Within PBEsol+D3(BJ), a sheet of Bi5SbTe9 (isotropic in-plane strain of -0.5%) is found to have a directional harmonic mean hole mass ⟨1/mh*⟩⁻¹ of 1.533 m_e.

chalcopyrite cadmium tin phosphide in I-42d was studied in MACE-MPA-0 (machine-learned potential), where its atomic volume equals 26.3 Å³/atom.

PtSnS4 in P2/m (under biaxial strain of -2% in the (001) plane) was studied in GW (G0W0 from PBE), where its theoretical Eg equals 1.37 eV.

Within DFT-LDA, SnZnTi4N2 in P-6m2 (under biaxial strain of -0.5% in the (0001) plane) is found to have a lattice constant a of 3.003 Å, a lattice parameter c of 13.27 Å, a crystal density of 6.464 g cm⁻³, an average nearest-neighbor distance of 2.242 Å, a shortest N–neighbor distance in the first coordination shell of 2.044 Å and a largest N–ligand distance in the first coordination shell of 2.072 Å.

GaB2N2P in P3m1 was studied in DFT (r2SCAN), where its directional harmonic mean hole mass ⟨1/mh*⟩⁻¹ equals 0.357 m_e.

Within GLLB-SC, Ba3AsPO8 in R3m (uniaxial ε_[0001] = +4.5%, ε⊥ = 0) (remark: doubtful) is found to have a directional harmonic mean hole mass ⟨1/mh*⟩⁻¹ of 3.086 m_e.

In experiments on CsO2 (I4/mmm), the highest zone-centre phonon is 1137 cm⁻¹ (300 K, Raman). tetragonal CsO2 in I4/mmm was studied in DFT (PBEsol) (remark: without LO-TO splitting), where its maximum zone-center phonon frequency (no LO-TO splitting) equals 1191 cm-1.

Ti2N2O in Cmc2_1 (lattice parameters set to Ge2N2O values) was studied in HSEsol, where its theoretical direct band gap equals 3.122 eV.

Within DFT (PBE), LiLaTi2O6 in I-42m (at 1.5 GPa) (remark: doubtful) is found to have a directional harmonic mean hole mass ⟨1/mh*⟩⁻¹ of 2.334 m_e.

Hf2ZrC3 in Cmcm (-2.4% biaxial strain in the (001) plane, other dimensions held) was studied in DFT-LDA, where its theoretical Eg equals 0.00 eV.

palladium diarsenide in I4/mmm (ε_biax = +2.4% in the (001) plane, all other strains zero) was studied in PBE+D3(BJ), where its DOS within ~0.2 eV of EF equals 0.425 states/eV per atom, its mean Fermi speed equals 7.693 10⁵ m/s, its E_strained − E_unstrained equals 12.79 meV per atom and its mean in-plane stress (negative in compression) equals 4.719 GPa.

CoPdNi2 in I4/mmm was studied in SevenNet-0 (machine-learned potential), where its K0 equals 198 GPa.

Sb2GaAs3 in P3m1 was studied in DFT (PBEsol), where its crystal density equals 5.079 g cm⁻³, its average nearest-neighbor distance equals 2.592 Å, its lattice constant a equals 3.922 Å, its lattice parameter c equals 26.41 Å and its average distance from the Sb site to its 4 nearest neighbors equals 2.889 Å.

Y2GaBN4 in P3m1 was studied in PET-OMAD-S (machine-learned potential), where its atomic volume equals 13.3 Å³/atom.

BiSb3SeTe5 in Cm was studied in r2SCAN+D3(BJ)-ATM, where its enthalpy of formation equals -0.15 eV/atom.

GeSb2S2Te2 in I-4m2 was studied in PET-MAD-S 1.6 (machine-learned potential) (remark: without LO-TO splitting), where its maximum zone-center phonon frequency (no LO-TO splitting) equals 212 cm-1.